Simulation summary

Hf2VSe4Te2 (P3m1); rev-vdW-DF2; volume: 25.7 Å³ per atom
Ca2Sn4Se3S3 (P2/m); DFT-PBEsol; formation energy: -0.96 eV per atom
CaCu6Si2 (P4/mmm); DFT-HSE06; density of states within about 0.2 eV of the Fermi level: 0.230 states/eV per atom
ZrSnS2Se2, sheet, +1% biaxial strain in its plane; SevenNet-0 (machine-learned potential); energy relative to the unstrained cell: 1.383 meV/atom; mean in-plane stress, positive in tension: 0.530 N/m
1T-manganese ditelluride; vdW-DF-cx (remark: without LO-TO splitting); highest zone-center phonon frequency: 232 cm⁻¹ [experiment: MnTe2 (Pa-3): highest zone-centre phonon = 183 cm⁻¹ (single crystal, polarised Raman scattering)]
Tl2MnSiSe4 (I-42m); HISS; mean electron effective mass: 0.31 electron masses
Y3O (P6_322); optPBE-vdW; formation energy: -1.52 eV per atom
MoBr4 (molybdenum tetrabromide) (C2/m); rVV10; largest spin moment on one atom: 0.755 μB